## cubic PbZrO3 (space group Pm-3m)
HSE06@PBE results
calculated band gap: 3.50 eV

## monoclinic Ga₅N₂P₂As (space group Cm)
PBE results
calculated band gap: 0.00 eV

## cubic Rb₂Te (space group Fm3̄m)
HSE06 results
calculated band gap: 2.85 eV
measured: Rb2Te (phase not stated): band gap = 3.3 eV

## tetragonal LaOF (space group P4/nmm)
LDA (VWN) results
calculated band gap: 4.53 eV

## orthorhombic WMo₃S₈ (space group Imm2)
GFN1-xTB (tight binding) results
remark: doubtful: it relaxed to a cell whose proportions differ from the given one's by over 8%
calculated band gap: 1.03 eV

## rhombohedral GeSi₄ (space group R3m), ε = +3% along [112̄0], all other strain components zero
GFN1-xTB (tight binding) results
calculated band gap: 0.30 eV
measured: Si0.8Ge0.2 (alloy, amorphous): optical gap = 1.62 eV (film, hydrogenated (a-Si1-xGex:H), glow discharge)

## tetragonal Ca₂TeSe (space group P4/nmm)
HSE06 results
calculated band gap: 2.27 eV

## InGaO3 (space group R3c)
PBE0 results
calculated band gap: 4.10 eV
measured: InGaO3 (β-Ga2O3 type, C2/m): band gap = 3.3 eV (approximate)

## tetragonal HfTiO₄ (space group P4̄m2), same cell size and shape as HfZrO₄
HSE06+D3(BJ) results
calculated band gap: 3.57 eV
measured: HfTiO4 (orthorhombic, Pbcn): optical gap = 3.42 eV (film, annealed, indirect allowed transition, XPS Hf:Ti 0.38:0.62, optical absorption)

## rhombohedral LiAgCl₂ (space group R3̄m), uniaxial strain ε = +1.6% along [11̄00]
PBE results
calculated band gap: 2.59 eV

## monoclinic In₂GaAlS₅O (space group Cm), uniaxial strain ε = -1.2% along [010]
optB88-vdW results
calculated band gap: 0.48 eV

## wurtzite InN (space group P6₃mc)
HSE06+SOC results
calculated band gap: 0.67 eV
measured: band gap = 0.7 eV (photoluminescence)

## orthorhombic SiS2 (space group Ibam)
PBE+D3(BJ) results
calculated band gap: 2.63 eV

## orthorhombic Ge₂N₂O (space group Cmc2₁), ε = -1.5% along [001], all other strain components zero
LDA+SOC results
calculated band gap: 2.92 eV

## trigonal CrMoN₂ (space group P3̄m1)
optB86b-vdW results
remark: doubtful
calculated band gap: 0.00 eV

## cubic CuZnAs (space group F4̄3m), +2% biaxial strain in (001), no Poisson relaxation
PBE+D3(BJ) results
calculated band gap: 0.00 eV